DFT results

| crystal | space group | case | method | calculated E_gap [eV] | experimental value |
|---|---|---|---|---|---|
| RhGa2 | I4/mcm | - | MS-B86bl | 0.0 | - |
| AgBa2Br5 | C2/c | on the lattice of AgPb2Br5 | r2SCAN+rVV10+SOC | 2.8 | - |
| silicon monotelluride | Cmc2_1 | - | HSE06+D3(BJ) | 1.2 | SiTe (amorphous): optical gap 1.24 eV (mobility edge to mobility edge transition, pump-probe reflectivity) |
| Pb2OFBr | Cmme | - | DFT-HSE06 | 3.3 | - |
| Sr2SeI2 | P-3m1 | - | DD-PBE0 | 4.7 | - |
| NbTa2MoB4 | Amm2 | - | DFT-r2SCAN | 0.0 | - |
| SrNbNO2 | P4mm | - | DFT-HSE06 | 3.1 | SrNbNO2 (alloy, I4/mcm): band gap 1.9 eV (optical absorption edge) |
| ordered Be2Ge0.5Sn0.5 | R-3m | - | DFT-HSE06 | 0.0 | - |